{"formula": "Si3Ge7", "sg": "I-4m2", "case": "+2.4% uniaxial strain along [100]", "xc": "PBEsol", "atomic volume [A^3/atom]": 22.2}
{"formula": "Ba-In-Sn compound BaIn₆Sn₂", "sg": "P4/mmm, No. 123", "xc": "optPBE-vdW", "atomic volume [A^3/atom]": 31.3}
{"formula": "ordered Mg₆AgAl₀.₅Ga₀.₅", "sg": "Cmmm, No. 65", "xc": "PBEsol", "atomic volume [A^3/atom]": 20.5}
{"formula": "ZnLa₅S₈ (zinc lanthanum sulfide)", "sg": "I4̄, No. 82", "xc": "PBEsol", "atomic volume [A^3/atom]": 22.6}
{"formula": "CrAg₃S₄ (chromium silver sulfide)", "sg": "P4̄3m, No. 215", "xc": "PBEsol", "atomic volume [A^3/atom]": 25.4}
{"formula": "Ca-Pt-In-Sn compound CaPt₄In₂Sn", "sg": "R3̄m, No. 166", "xc": "PET-OMat-S (machine-learned potential)", "remark": "doubtful: it relaxed to a cell whose proportions differ from the given one's by over 8%", "atomic volume [A^3/atom]": 19.7}
{"formula": "La-Os-Ru-Ni compound La₂OsRu₂Ni", "sg": "C2/m, No. 12", "xc": "PBEsol", "atomic volume [A^3/atom]": 17.8}
{"formula": "Ga₂Al₃BAs₆", "sg": "Cm, No. 8", "case": "biaxial ε∥ = +1.2%, (010) plane", "xc": "GFN1-xTB (tight binding)", "atomic volume [A^3/atom]": 21.2}
{"formula": "Ac₂SeTeF₂", "sg": "P3̄m1, No. 164", "xc": "r2SCAN+rVV10", "atomic volume [A^3/atom]": 24.6}
{"formula": "TlGaSSe", "sg": "P6₃mc, No. 186", "case": "ε_[112̄0] = +1.2%, uniaxial", "xc": "rev-vdW-DF2", "atomic volume [A^3/atom]": 26.3}
{"formula": "ordered In₀.₆Al₀.₄P₀.₂Sb₀.₈", "sg": "C2, No. 5", "case": "biaxial ε∥ = +3%, (001) plane", "xc": "HSE06", "atomic volume [A^3/atom]": 31.5}
{"formula": "YInOS₂", "sg": "P4/nmm, No. 129", "xc": "optB88-vdW", "atomic volume [A^3/atom]": 19.7}
{"formula": "ordered NiS₀.₅Se₀.₅", "sg": "P4̄m2, No. 115", "xc": "SevenNet-0 (machine-learned potential)", "atomic volume [A^3/atom]": 17.3}
{"formula": "C6H4F4Br2As2", "sg": "P-1", "xc": "rVV10", "atomic volume [A^3/atom]": 15.7}
{"formula": "BaCa₂Zn₂CdSn", "sg": "R3m, No. 160", "xc": "r2SCAN", "atomic volume [A^3/atom]": 29.1}
{"formula": "BaOsFeO₆ (barium osmium iron oxide)", "sg": "P3̄1m, No. 162", "xc": "SevenNet-l3i5 (machine-learned potential)", "atomic volume [A^3/atom]": 15.4}
{"formula": "Sb₂AsSe₂", "sg": "C2/m, No. 12", "xc": "rev-vdW-DF2", "atomic volume [A^3/atom]": 26.2}
{"formula": "cubic CaVO₃", "sg": "Pm3̄m, No. 221", "xc": "SCAN+rVV10", "atomic volume [A^3/atom]": 10.8}
{"formula": "Ba-Hg-Sn compound BaHgSn", "sg": "P6₃/mmc, No. 194", "xc": "SevenNet-0 (machine-learned potential)", "atomic volume [A^3/atom]": 34.8, "lab value": "volume 33.17 Å³/atom (diffraction)"}
{"formula": "MgY₂SiO₆", "sg": "R3̄, No. 148", "xc": "MACE-MPA-0 (machine-learned potential)", "atomic volume [A^3/atom]": 10.6}
{"formula": "K2AuCuSe2", "sg": "C2/m", "case": "-1.5% biaxial strain in the (010) plane", "xc": "PBEsol", "atomic volume [A^3/atom]": 30.2}
{"formula": "MnGeF₄", "sg": "R3̄m, No. 166", "xc": "r2SCAN+rVV10", "atomic volume [A^3/atom]": 12.4}
{"formula": "Mn₃Ge (manganese germanide)", "sg": "Pm3̄m, No. 221", "xc": "r2SCAN", "remark": "doubtful", "atomic volume [A^3/atom]": 13.5}
{"formula": "SrLaZn₂Si₂ (strontium lanthanum zinc silicide)", "sg": "P3̄m1, No. 164", "xc": "r2SCAN", "atomic volume [A^3/atom]": 23.2}